Computed values

With DFT-PBE, we obtain for the (111) surface of NaTl-type LiZn in Fd-3m (7.0 Å film) a workfunction of 2.75 eV.

Calculations on a (0001)-oriented film of In3Ni2 (about 11 Å thick, with Ag for the outermost In) with rVV10 yield a workfunction of 4.32 eV.

With DFT-PBE, we obtain for a 2D sheet of 6R-TaSe2 (1 layer) a workfunction of 4.63 eV. Measurements on TaSe2 (P63/mmc) find a work function of 5.5 eV (film, 4 layers, in-situ ultraviolet photoemission).

Calculations on the (100) surface of HfTiN in Pmn21 (4.7 Å film) with DFT-PBE yield a γ_surf of 2.34 J m-2.